Crystal & Symmetry & Theory & Formation energy [eV per atom] & measured \\
\hline
BiTh3N3 & C2/m & r2SCAN & -1.75 & - \\
chi-Re$_{24}$W$_5$ & - & r2SCAN & -0.02 & - \\
Cu$_2$GeSe$_3$ & Cc, No. 9 & HSE06 & -0.35 & formation enthalpy = -170 kJ/mol (at 298 K, by electromotive force measurements) \\
Cu$_5$Pd$_4$ & I4/mmm, No. 139 & r2SCAN & -0.08 & - \\
Ga$_5$AgSe$_8$ & I-4, No. 82 & r2SCAN+rVV10 & -0.64 & - \\
Sc15VRu8OsPt7 & Cm & r2SCAN & -0.93 & - \\
Sn$_2$Zr$_6$C & Fm-3m, No. 225 & PBEsol & -0.54 & - \\
Lu15TaW7TcO48 & P1 & r2SCAN & -3.22 & - \\
Ag2Hg2InV3O12 & Cc & r2SCAN & -1.68 & - \\
Ni6Mo2As2O17 & R32 & r2SCAN+U+rVV10 & -1.48 & - \\
CrSn6Ge6Te13 & R3 & r2SCAN & -0.13 & - \\
ordered Hg$_{0.5}$Cd$_{0.5}$In$_3$Ge$_3$SbO$_{14}$ & C2/m, No. 12 & r2SCAN & -1.71 & - \\
V$_3$La$_4$SiO$_{16}$ & C2, No. 5 & r2SCAN+U & -3.17 & - \\
Au$_{17}$Ag$_6$Ni & P-62m, No. 189 & r2SCAN & -0.02 & - \\
Th$_3$CdGdCa$_4$Br$_{23}$ & Pm, No. 6 & r2SCAN+rVV10 & -1.97 & - \\
Bi$_4$LaCs$_5$Te$_{10}$ & C2/m, No. 12 & r2SCAN+rVV10 & -0.94 & - \\